{"formula": "α-iron tetraphosphide", "case": "using the r²SCAN-relaxed structure", "xc": "DD-RSH-CAM", "calculated direct band gap [eV]": 1.82, "experiment": "band gap = 0.32 eV (monoclinic, 300 K, thermal gap, twice the resistivity activation energy, resistivity vs temperature)"}
{"formula": "CaTa4O11", "sg": "P6322, #182", "case": "using the r²SCAN-relaxed structure", "xc": "CAM-B3LYP", "calculated direct band gap [eV]": 8.34, "experiment": "band gap = 4.5 eV (optical transmission)"}